formula	space group	system	observed	method	remark	result
Hg<sub>4</sub>CdMgSe<sub>6</sub>	#5	superlattice with 1/1 periodicity	-	PBEsol	-	formation enthalpy -0.39 eV atom⁻¹
ErThAu2	Pmma	1 + 1 superlattice	-	r2SCAN	-	DOS near E<sub>F</sub> (about ±0.4 eV) 1.404 states/eV per atom; spin polarization near the Fermi level -49.13 %; max. atomic spin moment m<sub>s</sub> 2.785 Bohr magnetons
molybdenum ditelluride (MoTe<sub>2</sub>)	-	nanosheet, 2L, θ = 180°, Te-over-hollow registry	-	HSEsol	-	calculated min. direct gap 1.606 eV
GaInTe<sub>2</sub>	-	nanosheet, 2L, θ = 180°, Te-over-hollow registry	-	PBE+D3(BJ)	-	unit cell dimension a 4.198 angstrom; mean nearest-neighbor separation 2.698 angstrom; thickness between the outermost atoms 13.76 angstrom; interlayer separation d (center to center) 8.442 angstrom
Pt2SSeTe2	No. 156	-	-	PW91	-	DOS near E<sub>F</sub> (about ±0.4 eV) 0.315 states/eV per atom
MgCdZn2S3Te	Pmm2	3 + 3 superlattice	-	PBE	-	V/N 24.5 Å3/atom
gadolinium scandate (GdScO<sub>3</sub>)	#164	superlattice with 2/2 periodicity	-	B3LYP+D3(BJ)-ATM	doubtful: the k-points may have missed a band edge, or a crossing of bands	calculated E<sub>g</sub> 5.50 eV
NiPtSe<sub>2</sub>	-	nanosheet, bilayer, 180° twist, Se on top of Se	-	PBE+D3(BJ)	doubtful	work function φ 5.09 eV
SiGeO4	F-43m	1 + 1 superlattice	-	PBEsol	-	V/N 18.9 Å3/atom
AlInP<sub>2</sub>	#115	-	-	PBEsol+SOC	doubtful	m<sub>e</sub>* 0.15 m_e
AlGaSb2	C222	-	-	r2SCAN	-	calculated E<sub>g</sub> 0.00 eV
Y<sub>2</sub>Te<sub>2</sub>Se	-	nanosheet, bilayer, parallel stacking, Te over Te	-	PBE+D3(BJ)	-	electron affinity χ 4.99 eV
zinc thioaluminate (ZnAl<sub>2</sub>S<sub>4</sub>)	-	nanosheet, bilayer, 0° twist, S over deeper-lying S	-	LDA	-	DOS near E<sub>F</sub> (about ±0.2 eV) 0.115 states/eV per atom
InScN<sub>2</sub>	#166	-	-	WC	-	calculated E<sub>g</sub> 1.82 eV
cubic strontium zirconate	-	-	SrZrO3 (Pnma): volume = 13.79 Å³/atom (diffraction)	SevenNet-0 (machine-learned potential)	-	V/N 14.8 Å3/atom
TaTiN<sub>2</sub>	#187	-	-	PET-MAD-S 1.6 (machine-learned potential)	-	formation enthalpy -1.64 eV atom⁻¹
NbNBr	-	nanosheet	-	LDA	doubtful	work function φ 5.19 eV
Ag<sub>2</sub>K<sub>4</sub>AsP	#12	superlattice with 2/2 periodicity	-	optB88-vdW	doubtful: it includes the strain energy of another functional's geometry	formation enthalpy -0.46 eV atom⁻¹
In<sub>2</sub>NAs	#156	-	-	PBEsol	-	formation enthalpy 0.12 eV atom⁻¹
Hg<sub>2</sub>CdZnS<sub>2</sub>Te<sub>2</sub>	#156	superlattice with 1/1 periodicity	-	LDA	-	formation enthalpy -0.30 eV atom⁻¹
AlCuPt<sub>2</sub>	#123	-	-	PET-OMAD-S (machine-learned potential)	-	formation enthalpy -0.71 eV atom⁻¹
Zn<sub>2</sub>Mg<sub>2</sub>S<sub>3</sub>Se	#8	superlattice with 4/4 periodicity	-	r2SCAN	-	calculated density 3.374 g/cm3; mean nearest-neighbor separation 2.391 angstrom; unit cell dimension a 13.08 angstrom; b-axis length 3.943 angstrom; c 13.73 angstrom; cell angle beta (conventional cell) 99.86 °
gallium selenide (GaSe)	-	nanosheet, bilayer, 180° twist, Se on top of Ga	-	HSE06@PBE	-	electron affinity χ 3.62 eV
CuNi<sub>2</sub>Pt	#156	-	-	rSCAN	-	magnetization M 0.37 μ_B/atom